Calculated properties

- LiAg2NbSe4 in P-42m, no. 111: vdW-DF3-opt1 volume per atom 28.1 Å3/atom
- GeSiCSn in P3m1, no. 156: HISS volume per atom 18.0 Å3/atom
- NbTeSe4 in C2/c: HSE06+D3(BJ) volume per atom 23.1 Å3/atom
- K2S in Pnma: DFT (PBEsol) volume per atom 29.8 Å3/atom; vs experiment: K2S (Fm-3m): volume = 33.65 Å³/atom (diffraction)
- Sr2SnO2Se2 in C2/m, no. 12: SevenNet-l3i5 (machine-learned potential) volume per atom 22.3 Å3/atom
- WTaAl2 in Cmmm: DFT (PBEsol) volume per atom 15.7 Å3/atom
- InIBr2 in Cm, no. 8: DFT-LDA volume per atom 32.9 Å3/atom
- Al3NAs2 in I-4m2, no. 119: PET-MAD-S 1.6+D3(BJ) (machine-learned potential) volume per atom 17.6 Å3/atom
- VNbMoP3 in R3, no. 146, biaxial ε∥ = -0.8%, (0001) plane: HSE06 hybrid DFT volume per atom 14.1 Å3/atom
- Ga7N2P4As in R3m, no. 160: DFT (PBEsol) volume per atom 17.9 Å3/atom
- Mg3Cu2In in P4/mmm, no. 123, biaxial ε∥ = -0.75%, (001) plane: DFT (PBEsol) volume per atom 17.4 Å3/atom
- SrCa5Se6 in C2/m, no. 12: PET-OMat-S (machine-learned potential) volume per atom 27.3 Å3/atom
- strontium monosulfide in R3m, no. 160: vdW-DF-cx volume per atom 27.0 Å3/atom; vs experiment: SrS (Fm-3m): volume = 27.27 Å³/atom (diffraction)
- CoAgTe4 in P2/m, no. 10, 1 GPa: r2SCAN meta-GGA volume per atom 25.2 Å3/atom
- Ba2La4SO7 in R3m: GAM volume per atom 22.3 Å3/atom
- Ti2Ta5Hf in I4/mmm, no. 139: TM volume per atom 18.0 Å3/atom
- LiMnSb in P4/nmm, no. 129: HSE06 hybrid DFT (remark: not the ground state; doubtful) volume per atom 23.8 Å3/atom
- RuGa2 in Fddd, no. 70, 3 GPa: DFT-LDA volume per atom 13.4 Å3/atom
- Ag2CuTaTe4 in P-42m, no. 111, 1.5 GPa: vdW-DF2 volume per atom 32.3 Å3/atom
- SrMgZn in P4/nmm: HSE06 hybrid DFT volume per atom 29.0 Å3/atom
- LuIr in P63/mmc, no. 194, -2.4% axial strain in the [0001] direction: N12 volume per atom 21.3 Å3/atom; vs experiment: unstrained LuIr (Pm-3m): volume = 18.50 Å³/atom (diffraction)
- Hg2ZnSeTe2 in Imm2, no. 44, -1.2% axial strain in the [100] direction: r²SCAN+D3(BJ)+SOC volume per atom 30.1 Å3/atom
- La3CuSnSe7 in P63, -3% uniaxial strain along [11-20]: r2SCAN meta-GGA volume per atom 26.6 Å3/atom
- ZrNbV2Ge2 in P4mm, no. 99: DFT-LDA volume per atom 15.3 Å3/atom